DFT results

With MACE-MPA-0 (machine-learned potential), we obtain for Mg4As2Te (space group #123) a formation energy of -0.4 eV/atom. Calculations on ReSTe (space group R3m) with PBE+D3(BJ) yield a density of states within about 0.2 eV of the Fermi level of 0.809 states/eV per atom and a mean Fermi velocity of 2.924 10⁵ m/s. With PBE+D3(BJ), we obtain for In3GaTe4 (space group #156) a formation energy of -0.3 eV/atom. Calculations on InAl2AsSb2 (space group #8) with WC (remark: doubtful: it includes the strain energy of another functional's geometry) yield a formation energy of -0.2 eV/atom. Calculations on AgLiCuS2 (space group I-4m2) (at 2 GPa) with DFT (r2SCAN) yield a density of states within about 0.2 eV of the Fermi level of 0.542 states/eV per atom. With PBEsol+D3(BJ), we obtain for high-temperature hexagonal CsCuCl3 (remark: doubtful: it includes the strain energy of another functional's geometry) a formation energy of -1.2 eV/atom. With PET-MAD-S 1.6 (machine-learned potential), we obtain for CuBiN2 (space group I-42d) a shear modulus (Hill average) of 26.49 GPa, a Young's modulus (Hill average) of 74.13 GPa, an elastic constant C11 of 128.6 GPa, an elastic constant C12 of 112.6 GPa, an elastic constant C13 of 116.2 GPa and an elastic constant C33 of 170.7 GPa. With DFT (PBEsol), we obtain for VN (space group Fm-3m) (at 9 GPa) a bulk modulus of 382 GPa. In the lab, VN (B1, Fm-3m) shows a bulk modulus of 268 GPa (film on MgO substrate, may not reflect bulk value). With hybrid DFT (HSE06), we obtain for ZrS2 (space group #137) a calculated smallest direct gap of 1.707 eV. Calculations on Zr2RhAuSn2 (space group #160) with DFT (PBEsol) yield a formation energy of -0.8 eV/atom. With PBE+D3(BJ), we obtain for MgZnO2 (space group #115) (biaxially strained by -1.6% in the (110) plane) a volume of 12 Å³/atom. With DFT (PBE), we obtain for TaNb2AsO10 (space group P4mm) a calculated smallest direct gap of 0.910 eV. Calculations on MgAl2CGe (space group #156) with DFT (r2SCAN) yield a formation energy of 0.1 eV/atom. Calculations on In2Ga2P2SbAs (space group #6) (Pm ordering, 62% unlike pairs) with DFT (r2SCAN) yield a volume of 26 Å³/atom. Calculations on HgCr2S4 (space group #227) with hybrid DFT (HSE06) yield a largest spin moment on one atom of 3.102 μB. Experiment gives it an ordered moment of 2.7 μB (for Cr, 1.5 K, neutron powder diffraction). Calculations on HfNb3O8 (space group #71) with LAK yield a density of states within about 0.4 eV of the Fermi level of 0.374 states/eV per atom. Calculations on In3AlN4 (space group #6) (-2% uniaxial strain parallel to [100]) with DFT (r2SCAN) yield an electron effective mass of 0.11 m_e. With SevenNet-0 (machine-learned potential), we obtain for SrLaAlO4 (space group #107) a formation energy of -3.2 eV/atom. Calculations on HfZr4N5 (space group #87) (ε_biax = +3.6% in the (100) plane, all other strains zero) with revPBE yield a density of states within about 0.2 eV of the Fermi level of 0.362 states/eV per atom, an energy relative to the unstrained cell of 51.17 meV/atom and a mean in-plane stress, positive in tension of 16.97 GPa. Calculations on Hf3ZrO8 (space group P-4m2) (-2.4% biaxial strain in the (001) plane) with DFT (PBE) (remark: doubtful) yield a hole mass (harmonic mean over directions) of 1.206 m_e. Calculations on InAl3P2As2 (space group Pmm2) (-1.5% biaxial strain in the (010) plane) with DFT (PBE) yield a calculated band gap of 1.1 eV. Calculations on YScBN3 (space group #156) with DFT (PBEsol) yield a formation energy of -0.7 eV/atom. With DFT (PBEsol), we obtain for Ru3Pd2Ge2Si3 (space group #65) (at 1.5 GPa) a volume of 13 Å³/atom. With DFT (PBEsol), we obtain for zinc-blende ZnSe (space group #216) (biaxially strained by -1% in the (001) plane) a calculated smallest direct gap of 1.236 eV. Experiment gives unstrained ZnSe (cubic, F-43m) a band gap of 2.8 eV.